crystal & space group & case & functional & remark & volume [Å³ per atom] & lab value \\
\hline
Zn$_{2}$Ni$_{2}$OF$_{6}$ & Fd$\bar{3}$m, cubic & - & PBE+U & - & 11.4 & - \\
Co$_{6}$WTa & P4/mmm, tetragonal & - & DFT-PBEsol & - & 11.3 & - \\
Au3Cu3Sn5Sb & P3m1 & - & MACE-MPA-0 (machine-learned potential) & - & 21.7 & - \\
Hg2TeS & Fmmm & - & DFT-PBEsol & - & 25.2 & - \\
yttrium orthoniobate & P$\bar{4}$m2, tetragonal & - & DFT-PBEsol & - & 11.3 & YNbO4 (C2/c): volume 12.22 Å³/atom (diffraction) \\
ordered Si$_{0.5}$Ge$_{0.25}$Sn$_{0.25}$ & Cm, monoclinic & uniaxial strain ∥ [100]: -1.2% & GFN1-xTB (tight binding) & - & 24.6 & - \\
Pb6SSe3Te2 & P3m1 & - & RPBE & - & 32.8 & - \\
TaVN2 & P-6 & +2% biaxial strain in the (0001) plane & PET-OMAD-S (machine-learned potential) & - & 10.6 & - \\
SbBN$_{2}$ & P3m1, trigonal & - & SevenNet-l3i5 (machine-learned potential) & - & 11.4 & - \\
titanium(IV) carbide & P6$_{3}$mc, hexagonal & - & DFT (LDA) & - & 11.3 & TiC (Fm-3m): volume 10.13 Å³/atom (diffraction) \\
Bi$_{2}$Ni$_{2}$Pr & P4/nmm, tetragonal & - & DFT-PBE & - & 22.2 & - \\
CdZnTe2 & P-4m2 & - & DFT-PBE & - & 32.8 & - \\
GaBNP & P3m1, trigonal & pressure: 10 GPa & DFT-PBEsol & - & 11.3 & - \\
A15 PtNb$_{3}$ & Pm$\bar{3}$n, cubic & -1% equibiaxial strain in (001) & PET-OMat-S (machine-learned potential) & - & 17.3 & unstrained PtNb3 (Pm-3n): volume 16.96 Å³/atom (diffraction) \\
Ti3Nb3C4Si2 & P3m1 & - & SevenNet-l3i5 (machine-learned potential) & - & 12.7 & - \\
LiNbO3-type FeInO$_{3}$ & - & -1% equibiaxial strain in (11$\bar{2}$0) & DFT-PBEsol & not the ground state; doubtful & 10.5 & unstrained FeInO3 (P63/mmc): volume 11.67 Å³/atom (296 K, diffraction) \\
NbBGe2 & R3m & - & DFT-PBEsol & - & 15.0 & - \\
NbZr$_{3}$N$_{4}$ & Cmmm, orthorhombic & - & PET-MAD-S 1.6 (machine-learned potential) & - & 11.8 & - \\
B1 sodium fluoride & - & -1% equibiaxial strain in (111) & DFT-PBE & - & 12.8 & unstrained NaF (Fm-3m): volume 12.44 Å³/atom (303 K, diffraction) \\
scandium orthotantalate & I$\bar{4}$m2, tetragonal & - & AM05 & - & 13.1 & - \\
La2PbZrO6 & R32 & - & MACE-MPA-0 (machine-learned potential) & - & 17.3 & - \\
HfSSe & R3m, rhombohedral & uniaxial strain ∥ [1$\bar{1}$00]: -2.4% & PET-OMat-S+D3(BJ) (machine-learned potential) & - & 22.4 & - \\
simple cubic elemental silicon & - & R$\bar{3}$m symmetry prior to optimization & rev-vdW-DF2 & - & 16.4 & Si (Fd-3m): volume 20.02 Å³/atom (298 K, diffraction) \\
Ta2Si & I4/mcm & +2% biaxial strain in the (100) plane & DFT-PBE & - & 16.5 & - \\